Computed values

PBE+D3(BJ) run on ordered GaTe₀.₅Se₀.₅ (space group R3m, no. 160) (remark: doubtful) finished: density = 5.288 g/cm^3
PBEsol run on BaMg₂Bi₂ (space group P3̄m1, no. 164) finished: density = 5.987 g/cm^3, nearest-neighbor distance averaged over all atoms = 3.072 Å, cell length a = 4.858 Å, c lattice constant = 8.196 Å, average Ba-site bond length (6 nearest neighbors) = 3.534 Å; vs experiment: density 5.95 g/cm³ (Al2CaSi2 type, X-ray density), a = 4.86, c = 8.22 Å (Al2CaSi2 type, X-ray diffraction)
PBE run on rock salt PbSe, -0.8% equibiaxial strain in (001) finished: density = 8.042 g/cm^3, nearest-neighbor distance averaged over all atoms = 3.081 Å, min. Se–1NN distance = 3.081 Å, first-shell Se bond distance (max.) = 3.112 Å, lattice strain perpendicular to the (001) planes = 0.171 %; vs experiment: unstrained PbSe (Fm-3m): density 8.15 g/cm³ (300 K)
LDA run on A15 V3Pd (space group Pm-3n) finished: density = 8.244 g/cm^3, nearest-neighbor distance averaged over all atoms = 2.424 Å, cell length a = 4.709 Å, average Pd-site bond length (12 nearest neighbors) = 2.633 Å; vs experiment: a = 4.816 Å (diffraction)
PBEsol run on 2H-ZnS, starting prototype: wurtzite finished: density = 4.221 g/cm^3, nearest-neighbor distance averaged over all atoms = 2.317 Å, cell length a = 3.778 Å, c lattice constant = 6.201 Å, smallest separation between any zinc atom and another atom = 2.317 Å; vs experiment: density 4.09 g/cm³ (wurtzite 2H, X-ray density), a = 3.82, c = 6.26 Å (wurtzite, 300 K)
PBEsol run on CsSrF₃ (space group Pm3̄m, no. 221) finished: density = 4.328 g/cm^3, nearest-neighbor distance averaged over all atoms = 2.566 Å, cell length a = 4.740 Å, average Sr-site bond length (6 nearest neighbors) = 2.370 Å; vs experiment: a = 4.75 Å
PBEsol run on ZrSiO₄ (space group Ima2, no. 46) finished: density = 2.001 g/cm^3, nearest-neighbor distance averaged over all atoms = 1.728 Å, cell length a = 5.554 Å, lattice parameter b = 10.14 Å, c lattice constant = 10.81 Å, average Zr-site bond length (4 nearest neighbors) = 1.942 Å; vs experiment: ZrSiO4 (zircon, I41/amd): density 4.7 g/cm³ (298 K)
PBE run on MnNiPI (space group P3m1) finished: density = 6.114 g/cm^3, nearest-neighbor distance averaged over all atoms = 2.473 Å, cell length a = 3.612 Å, c lattice constant = 6.525 Å, average Ni-site bond length (4 nearest neighbors) = 2.335 Å
r2SCAN run on ordered W₀.₅Mo₀.₅ (space group Cmmm, no. 65) finished: density = 14.67 g/cm^3, nearest-neighbor distance averaged over all atoms = 2.739 Å, cell length a = 3.164 Å, lattice parameter b = 4.477 Å, c lattice constant = 4.471 Å, smallest separation between any tungsten atom and another atom = 2.739 Å
PBE run on NbCr2Si6 (space group C222) finished: density = 5.196 g/cm^3, nearest-neighbor distance averaged over all atoms = 2.484 Å, cell length a = 4.609 Å, lattice parameter b = 7.883 Å, c lattice constant = 6.428 Å, average Cr-site bond length (10 nearest neighbors) = 2.586 Å
PBEsol run on ordered Mg₀.₅Cd₀.₅Te (space group P4̄m2, no. 115) finished: density = 4.821 g/cm^3, nearest-neighbor distance averaged over all atoms = 2.792 Å, cell length a = 4.580 Å, c lattice constant = 6.435 Å, smallest separation between any cadmium atom and another atom = 2.812 Å
rev-vdW-DF2 run on Ge2Ga2S5 (space group P-3m1) finished: density = 4.252 g/cm^3, nearest-neighbor distance averaged over all atoms = 2.524 Å, cell length a = 3.659 Å, c lattice constant = 14.99 Å, mean distance between the S site and its first-shell neighbors = 2.598 Å
PBE run on ordered Ga₀.₅In₀.₅As₀.₅Sb₀.₅ (space group R3m, no. 160) finished: density = 5.309 g/cm^3, nearest-neighbor distance averaged over all atoms = 2.589 Å, cell length a = 4.387 Å, c lattice constant = 21.47 Å, average In-site bond length (4 nearest neighbors) = 2.732 Å
PBEsol run on Sr₂CrWO₆ (space group Fm3̄m, no. 225) finished: density = 7.141 g/cm^3, nearest-neighbor distance averaged over all atoms = 2.106 Å, cell length a = 7.784 Å, average Cr-site bond length (6 nearest neighbors) = 1.948 Å; vs experiment: a = 7.818 Å (X-ray powder diffraction)
r2SCAN run on Al6N5As (space group Cm) finished: density = 3.555 g/cm^3, nearest-neighbor distance averaged over all atoms = 1.927 Å, cell length a = 17.05 Å, lattice parameter b = 3.240 Å, c lattice constant = 5.189 Å, cell angle beta (conventional cell) = 90.45 deg
PBEsol run on Bi₂MnAlO₆ (space group R3, no. 146) finished: density = 8.547 g/cm^3, nearest-neighbor distance averaged over all atoms = 2.007 Å, cell length a = 5.457 Å, c lattice constant = 13.47 Å, average Mn-site bond length (6 nearest neighbors) = 2.009 Å
LDA run on PbHfH₆ (space group C2/m, no. 12) finished: density = 9.892 g/cm^3, nearest-neighbor distance averaged over all atoms = 2.029 Å, cell length a = 6.907 Å, lattice parameter b = 3.191 Å, c lattice constant = 6.745 Å, cell angle beta (conventional cell) = 117.8 deg
r2SCAN run on HfSi2 (space group Fm-3m) finished: density = 6.434 g/cm^3, nearest-neighbor distance averaged over all atoms = 2.699 Å, cell length a = 6.234 Å, smallest separation between any hafnium atom and another atom = 2.699 Å; vs experiment: HfSi2 (orthorhombic, Cmcm): density 8.03 g/cm³ (theoretical (X-ray) density)
PBEsol run on cubic SrTiO3 (space group Pm-3m), -0.75% biaxial strain in the (001) plane finished: density = 5.207 g/cm^3, nearest-neighbor distance averaged over all atoms = 2.098 Å, min. Ti–1NN distance = 1.933 Å, first-shell Ti bond distance (max.) = 1.957 Å, lattice strain perpendicular to the (001) planes = 0.457 %; vs experiment: unstrained SrTiO3 (Pm-3m): density 5.122 g/cm³ (293 K)
PBE run on Ga2Cu (space group P-3m1) finished: density = 7.174 g/cm^3, nearest-neighbor distance averaged over all atoms = 2.582 Å, cell length a = 2.990 Å, c lattice constant = 6.071 Å, average Ga-site bond length (12 nearest neighbors) = 2.845 Å
PBEsol run on SrCaPI (space group P4/mmm, no. 123) finished: density = 3.953 g/cm^3, nearest-neighbor distance averaged over all atoms = 3.059 Å, cell length a = 4.428 Å, c lattice constant = 6.118 Å, average I-site bond length (6 nearest neighbors) = 3.107 Å
r2SCAN run on W2MoC3Si3 (space group I4mm) finished: density = 9.383 g/cm^3, nearest-neighbor distance averaged over all atoms = 2.002 Å, cell length a = 3.087 Å, c lattice constant = 21.69 Å, average C-site bond length (10 nearest neighbors) = 2.535 Å
r²SCAN+rVV10 run on ordered WS₁.₅Te₀.₅ (space group P3m1, no. 156) finished: density = 8.275 g/cm^3, nearest-neighbor distance averaged over all atoms = 2.468 Å, cell length a = 3.258 Å, c lattice constant = 12.91 Å, average W-site bond length (6 nearest neighbors) = 2.492 Å
PBEsol run on Ag₂YPS₄ (space group C2/m, no. 12) finished: density = 5.237 g/cm^3, nearest-neighbor distance averaged over all atoms = 2.558 Å, cell length a = 12.01 Å, lattice parameter b = 3.767 Å, c lattice constant = 6.654 Å, cell angle beta (conventional cell) = 102.2 deg